Crystal  Symmetry  System  experiment  Theory  Remark  Result
trigonal tin zirconium selenide Sn$_{3}$ZrSe$_{8}$  P-3m1, no. 164  -  -  MACE-MPA-0+D3(BJ) (machine-learned potential)  -  bulk modulus 26 GPa
trigonal Co$_{3}$Ni$_{4}$Al$_{4}$ intermetallic  P3m1, no. 156  -  -  MACE-MPA-0 (machine-learned potential)  -  formation energy -0.33 eV/atom
rhombohedral ordered In$_{0.5}$GaAl$_{0.5}$Se$_{3}$  R3, no. 146  (0001)-plane biaxial strain: +1.6%  -  GGA-PBEsol  -  energy relative to the unstrained cell 4.883 meV/atom; mean in-plane stress, positive in tension 2.192 GPa
triclinic SbNbO$_{4}$  P-1, no. 2  -  SbNbO4 (Pna21): volume = 13.47 Å³/atom (diffraction)  MACE-MPA-0 (machine-learned potential)  -  volume 14.6 Å³/atom
monoclinic ordered ZnS$_{0.5}$Se$_{0.5}$  Cm, no. 8  (100)-plane biaxial strain: -0.5%  -  GGA-PBEsol  -  mean electron effective mass 0.13 m_e
zirconium sulfide ZrS$_{2}$  -  ultrathin sheet  -  optB88-vdW  -  mean in-plane Young's modulus of the sheet 75.05 N/m
rhombohedral ordered RuCo$_{2}$In$_{0.5}$Al$_{0.5}$  R-3m, no. 166  -  -  MACE-MPA-0 (machine-learned potential)  -  elastic constant C11 316.7 GPa; elastic constant C12 171.8 GPa; elastic constant C13 137.3 GPa; elastic constant C33 317.5 GPa; elastic constant C44 28.94 GPa
Ta2Se8I  I422  -0.8% biaxial strain in the (001) plane  unstrained Ta2Se8I (I422): optical gap = 0.25 eV (charge density wave state, full gap 2Delta, optical conductivity)  PW91  -  calculated band gap 0.00 eV
trigonal NbSi$_{3}$C$_{2}$Ge$_{2}$  P3m1, no. 156  -  -  rev-vdW-DF2  -  lattice constant a 3.017 Å; lattice constant c 15.25 Å; density 4.784 g/cm³; mean distance to the nearest neighbour 2.143 Å
monoclinic In$_{5}$P$_{2}$AsN$_{2}$  Cm, no. 8  -  -  GGA-PBE  doubtful: it includes the strain energy of another functional's geometry  formation energy -0.04 eV/atom
trigonal Mn$_{3}$Se$_{2}$Te  P3m1, no. 156  -  -  GGA-PBEsol  -  formation energy -0.02 eV/atom
Na4PbO3  Cc  -  -  MACE-MPA-0 (machine-learned potential)  -  bulk modulus 26 GPa
TlAg2PS4  I-42m  -  -  GGA-PBEsol  -  calculated band gap 1.30 eV
NiSnO3  R-3  -  -  GGA-PBE  -  net magnetic moment 0.00 μB/atom
trigonal Pt$_{3}$S$_{2}$Se$_{4}$  P-3m1, no. 164  -  -  r2SCAN+D3(BJ)+SOC  doubtful  density of states within about 0.2 eV of the Fermi level 0.131 states/eV per atom
CdHgS2  P-4m2  -  -  PET-OMat-S (machine-learned potential)  -  volume 26.6 Å³/atom
β-Ge3N4  P63/m  -  Ge3N4 (γ, spinel, Fd-3m): Vickers hardness = 28 GPa  GGA-PBE  -  elastic constant C33 385.4 GPa; elastic constant C44 65.67 GPa; Poisson's ratio (Hill average) 0.303; Vickers hardness (empirical estimate) 11.90 GPa; longitudinal speed of sound in a polycrystal 7.399 km/s; transverse speed of sound in a polycrystal 3.930 km/s
rock-salt ZrN  Fm-3m  -0.8% uniaxial strain along [001]  -  GGA-PBEsol  -  density of states within about 0.2 eV of the Fermi level 0.331 states/eV per atom; mean Fermi velocity 10.20 10⁵ m/s
tetragonal ScGeSbTe$_{4}$  I-4m2, no. 119  (001)-plane biaxial strain: -0.75%  -  GGA-PBE  -  volume 30.6 Å³/atom
Cu2Sb-type Fe$_{2}$As  -  (001)-plane biaxial strain: -0.75%  unstrained Fe2As (Cu2Sb type, P4/nmm): ordered moment = 1.28 μB (for Fe, M(I) site)  GGA-PBE  -  density of states within about 0.2 eV of the Fermi level 0.958 states/eV per atom; spin polarisation near the Fermi level -72.30 %; largest spin moment on one atom 2.432 μB; energy relative to the unstrained cell 1.031 meV/atom; mean in-plane stress, positive in tension -1.088 GPa
orthorhombic magnesium copper oxide Mg$_{2}$CuO$_{3}$  Immm, no. 71  -  -  GGA-PBE  -  net magnetic moment 0.16 μB/atom
rhombohedral Ti$_{4}$HfCN$_{4}$  R3m, no. 160  +2% axial strain in the [11-20] direction  -  GGA-PBE  -  density of states within about 0.2 eV of the Fermi level 0.390 states/eV per atom; energy relative to the unstrained cell 5.117 meV/atom; uniaxial stress, positive in tension 8.126 GPa
FeAlP₂S₆  -  ultrathin sheet  -  GGA-PBE  -  net magnetic moment 0.30 μB/atom
orthorhombic Ta$_{3}$WMo$_{2}$ intermetallic  Amm2, no. 38  -0.75% axial strain in the [010] direction  -  r2SCAN meta-GGA  -  lattice constant a 3.209 Å; lattice constant b 4.604 Å; lattice constant c 13.55 Å; density 15.23 g/cm³; mean distance to the nearest neighbour 2.733 Å; shortest distance from W to its first shell of neighbours 2.703 Å
quartz (SiO$_{2}$)  P3$_{2}$21, no. 154  -  volume = 12.58 Å³/atom (298 K, diffraction)  revPBE  -  volume 13.9 Å³/atom
trigonal cadmium zinc selenide CdZn$_{2}$Se$_{3}$  P3m1, no. 156  P3m1-ordered, unlike-pair fraction 33%  -  GGA-PBE  -  volume 25.5 Å³/atom
hexagonal cobalt silicide Co$_{7}$Si$_{4}$  P-6m2, no. 187  ferromagnetically ordered  -  WC  doubtful: the average over energy may be far from the value at the Fermi level itself, and can even change the other way  density of states within about 0.4 eV of the Fermi level 1.019 states/eV per atom
hexagonal calcium gallium phosphide CaGa$_{2}$P$_{2}$  P6$_{3}$/mmc, no. 194  -  -  PBE+D3  -  lowest optical phonon at the zone centre (negative if imaginary) 51.05 cm⁻¹
FeAlO3  R32  at 2 GPa  -  PET-OMat-S (machine-learned potential)  without LO-TO splitting  highest zone-center phonon frequency 675 cm-1
Sr2MnFeO6  P4/mmm  -0.8% biaxial strain in the (100) plane  -  GGA-PBEsol  -  net magnetic moment 0.66 μB/atom
tetragonal Cr$_{2}$Tl intermetallic  I4/mmm, no. 139  (001)-plane biaxial strain: -1.5%  -  GGA-PBEsol  without LO-TO splitting  highest zone-center phonon frequency 353 cm-1
tetragonal Al$_{3}$Ta$_{2}$N$_{3}$O$_{4}$  I-4m2, no. 119  -  -  GGA-PBEsol  -  volume 11.7 Å³/atom